According to r²SCAN+D4, Sc2SiI2 (R-3m) has a cell volume per atom of 28 A^3/atom. According to r2SCAN, SrCaZn (Pnma, no. 62) has a cell volume per atom of 37 A^3/atom. According to r2SCAN, La<sub>4</sub>Sn<sub>2</sub>Sb (I-42d, no. 122) has a cell volume per atom of 34 A^3/atom. According to r2SCAN, In<sub>2</sub>HfO<sub>5</sub> (Pnma, no. 62) has a cell volume per atom of 13 A^3/atom. At the r2SCAN level, Mg2Si5N8 (Cc) shows a cell volume per atom of 11 A^3/atom. At the r2SCAN level, Ba<sub>7</sub>Bi<sub>3</sub>O<sub>2</sub> (I4/mmm, no. 139) shows a cell volume per atom of 36 A^3/atom. According to PBEsol, Sc4RhIn (F-43m) has a cell volume per atom of 21 A^3/atom. As measured, MgO (Fm-3m) has a volume of 9.31 Å³/atom (296 K, diffraction). At the HSE06 level, MgO (F-43m) shows a cell volume per atom of 12 A^3/atom. According to r2SCAN, La<sub>2</sub>PtGe (P2<sub>1</sub>/m, no. 11) has a cell volume per atom of 27 A^3/atom. According to r2SCAN, Gd<sub>2</sub>PdP<sub>2</sub> (P6<sub>3</sub>/mmc, no. 194) has a cell volume per atom of 21 A^3/atom. According to r2SCAN, B6 Mn2 Y1 (Immm) has a cell volume per atom of 9 A^3/atom. At the r2SCAN level, Y2Pt3Ge5 (Cmc21) shows a cell volume per atom of 18 A^3/atom. At the r2SCAN level, Ca<sub>3</sub>N<sub>2</sub> (P-3m1, no. 164) shows a cell volume per atom of 17 A^3/atom. When CaMn2O4 (Pbcm) is measured, the volume is 10.89 Å³/atom (293 K, diffraction). At the r2SCAN level, marokite (CaMn<sub>2</sub>O<sub>4</sub>) shows a cell volume per atom of 11 A^3/atom. According to r2SCAN, α-ScO(OH) has a cell volume per atom of 10 A^3/atom. According to r²SCAN+rVV10, padmaite (BiPdSe) has a cell volume per atom of 23 A^3/atom. At the r2SCAN level, Sc<sub>4</sub>TiN<sub>5</sub> (I4/m, no. 87) shows a cell volume per atom of 11 A^3/atom. According to r2SCAN, Ta<sub>2</sub>NbO<sub>7</sub>F (Cmmm, no. 65) has a cell volume per atom of 12 A^3/atom. At the r²SCANh level, BaY2(TeO3)4 (P-1) shows a cell volume per atom of 19 A^3/atom. According to r2SCAN, Ba<sub>11</sub>Cd<sub>8</sub>Bi<sub>14</sub> (C2/m, no. 12) has a cell volume per atom of 37 A^3/atom. According to r²SCAN+U, NiAu<sub>2</sub>GeO<sub>4</sub> (P2/c, no. 13) has a cell volume per atom of 12 A^3/atom. At the r²SCANh level, TlTbZnTe<sub>3</sub> (Cmcm, no. 63) shows a cell volume per atom of 33 A^3/atom. According to r²SCAN+rVV10, LaBiSe<sub>3</sub> (Cmcm, no. 63) has a cell volume per atom of 28 A^3/atom. At the r2SCAN level, Sr(N<sub>3</sub>)<sub>2</sub> (Fddd, no. 70) shows a cell volume per atom of 15 A^3/atom. At the r²SCAN+rVV10 level, Hf(CN<sub>2</sub>)<sub>2</sub> (Pbcn, no. 60) shows a cell volume per atom of 15 A^3/atom. As measured, NaZnSb (P4/nmm) has a volume of 24.61 Å³/atom (diffraction). At the r2SCAN level, NaZnSb (P4/nmm) shows a cell volume per atom of 24 A^3/atom. According to r2SCAN, TlY<sub>5</sub>Te<sub>5</sub> (C2/m, no. 12) has a cell volume per atom of 32 A^3/atom. At the PBEsol level, FeTiTe (F-43m) shows a cell volume per atom of 16 A^3/atom. At the r2SCAN level, LaIrCu (Imma, no. 74) shows a cell volume per atom of 18 A^3/atom. At the r2SCAN level, TmPt7Sn2 (I4/mmm) shows a cell volume per atom of 18 A^3/atom. According to r²SCAN+rVV10, La<sub>2</sub>CdIn<sub>5</sub> (P4/mmm, no. 123) has a cell volume per atom of 26 A^3/atom. At the r2SCAN level, MgHg<sub>2</sub>BeO<sub>4</sub> (I-42m, no. 121) shows a cell volume per atom of 13 A^3/atom.